| compound | space group | system | observed | method | remark | result |
|---|---|---|---|---|---|---|
| Sn5Si7 | Cm | As substituting for Si (site 2 of 7), 14.3% As | - | r2SCAN | - | average DOS within approximately ±0.4 eV of the Fermi level 0.239 states/eV per atom |
| HfVN2 (11-20) | P-6m2, hexagonal | 5.3 Å thin film | - | PBEsol | - | work function Φ 2.89 eV |
| Pd5Ni (10-10) | P-3m1, trigonal | 4.8 Å thin film | - | PBE | - | mean NN distance 2.577 Å; film thickness measured between the outermost atomic centers 3.726 Å; shortest interatomic distance d_min 2.391 Å |
| Ga (elemental gallium) | R-3m, rhombohedral | - | Ga (Cmcm): volume = 18.63 Å³/atom (220 K, diffraction) | PBEsol | - | cell volume per atom 22.0 Å^3/atom |
| CdZn2S2Se | Imm2, orthorhombic | - | - | PBEsol | - | cell length a 3.928 Å; cell length b 3.958 Å; lattice parameter c 16.97 Å; crystal density 4.861 g/cm3; mean NN distance 2.385 Å; shortest interatomic distance d_min 2.339 Å |
| chalcopyrite CGSe (1 1 0) | - | 4.0 Å thin film | CuGaSe2 (I-42d): electron affinity = 4 eV | rev-vdW-DF2 | - | EA 3.88 eV |
| FeAl2F9 | P-3m1, trigonal | Sn-for-Al substitution, 16.7% Sn-doped | - | WC | - | total spin moment ms of the cell 14 Bohr magnetons; maximum site-projected spin moment 4.059 Bohr magnetons |
| sinoite (disilicon dinitride oxide) | - | (0 1 0) slab, 8.3 Å thin film | - | r2SCAN | - | γ_surf 2.27 J/m2 |
| Mo2Se3Te | P3m1 | neutral Mo vacancy (next to 3 Se and 3 Te), 24-atom cell | - | PBE+D3(BJ) | doubtful: the moment doesn't fit the electron count, so bands are partly filled on this k-mesh | theoretical E_LUMO − E_HOMO 0.000 eV |
| WCrSi4 (1 0 0) | C2/m, monoclinic | 7.7 Å thin film | - | PBE | doubtful | average DOS within approximately ±0.2 eV of the Fermi level 0.623 states/eV per atom |
| Sn2GeSeTe2 (11-20) | P3m1, trigonal | 8.5 Å thin film | - | PET-OMAD-S (machine-learned potential) | - | γ_surf 0.28 J/m2 |
| SnSiO4 | P2_1, monoclinic | - | - | rigid-ion Morse (force field) | doubtful: it relaxed to a cell whose proportions differ from the given one's by over 8% | bulk modulus B 23 GPa |
| Lu2TaNbO8 | P2, monoclinic | - | - | rSCAN | doubtful: it includes the strain energy of another functional's geometry | enthalpy of formation -3.50 eV/atom |
| Pt2GeSi | Pmma | (100) surface, 5.0 Å film | - | RPBE | doubtful: it includes the strain energy of another functional's geometry | γ_surf 0.38 J/m2 |
| cubic boron monoarsenide | - | neutral As self-interstitial, 32-atom simulation cell, As-rich chemical potentials | - | PET-OMat-S (machine-learned potential) | - | defect formation enthalpy ΔHf 7.82 eV |
| Ba2ZrTiO6 | Fm-3m | neutral Zr vacancy, 40-atom cell, from the pure elements | - | PBE | - | defect formation enthalpy ΔHf 14.55 eV |
| PbSi2Ge3 | Pmn2_1, orthorhombic | - | - | PET-OMAD-S (machine-learned potential) | - | bulk modulus B 60 GPa |
| TiSi (titanium monosilicide) | - | (010) surface slab, thickness of about 10 Å, with substitution of the outermost Ti by Hf | - | LDA | - | average DOS within approximately ±0.2 eV of the Fermi level 0.587 states/eV per atom |
| SnGe2N4 | R3m | - | - | PBEsol | - | cell length a 6.006 Å; lattice parameter c 14.88 Å |
| Ag2PAs2Br | Pmn21 | (100) surface, 5.6 Å film | - | PBE | doubtful: the cells may differ in a second way, such as a distortion that only some of them made, so their differences needn't come from the stated change | mean NN distance 2.433 Å; film thickness measured between the outermost atomic centers 4.386 Å; shortest interatomic distance d_min 2.214 Å |
| YAl3O6 | C2/m | neutral Al vacancy (5-fold site), 30-atom cell | - | PBE | doubtful | total spin moment ms of the cell 0.060 Bohr magnetons; maximum site-projected spin moment 0.037 Bohr magnetons |
| InGaS2 | - | two-dimensional structure | - | PBEsol+D3 | - | reciprocal of the direction-averaged inverse hole effective mass 4.103 m_e |
| gamma′-AlCo3 | - | - | - | LDA | - | average DOS within approximately ±0.4 eV of the Fermi level 1.569 states/eV per atom; degree of spin polarisation around EF -57.17 %; maximum site-projected spin moment 1.242 Bohr magnetons |
| chalcopyrite copper indium disulfide (1 1 0) | I-42d, tetragonal | 9.9 Å thin film | bulk CuInS2 (chalcopyrite, I-42d): band gap = 1.55 eV (direct) | HSE06 | - | theoretical min. direct gap 1.611 eV |